quaternary Heusler MnRhCoSn [F-43m]; PBEsol; net magnetic moment μ 1.25 μB per atom; vs experiment: saturation moment per atom = 1.208 μB (5 K, SQUID magnetometry)
TiCo2Sn [P4/mmm, No. 123], +1% biaxial (001) strain at constant perpendicular cell length; mBEEF; net magnetic moment μ 0.52 μB per atom; vs experiment: unstrained TiCo2Sn (Fm-3m): saturation moment per atom = 0.49 μB
Eu2Zn7Al [P-4m2, No. 115], +2% strain along the [110] axis, no transverse cell relaxation; PBEsol; net magnetic moment μ 1.38 μB per atom
CoPtFe6 [P-6m2]; LAK (remark: not the ground state); net magnetic moment μ 2.44 μB per atom
PuCo3 [R-3m, No. 166], +1.5% biaxial (0001) strain at constant perpendicular cell length; LDA (remark: doubtful); net magnetic moment μ 0.42 μB per atom
ordered Fe3Ga0.5In0.5 [P4/mmm, No. 123]; PBEsol; net magnetic moment μ 1.74 μB per atom
Fe2Al [P-3m1, No. 164]; WC; net magnetic moment μ 1.43 μB per atom
CoV [Pm-3m], +1% uniaxial strain along [110], other dimensions held; PBEsol; net magnetic moment μ 0.92 μB per atom